How well do first-principles methods describe Tb5C2Br9 (P21/c)?

Volume. Calculations give 28.26 Å³/atom with r2SCAN+rVV10. Experiment gives 28.65 Å³/atom (293 K, diffraction).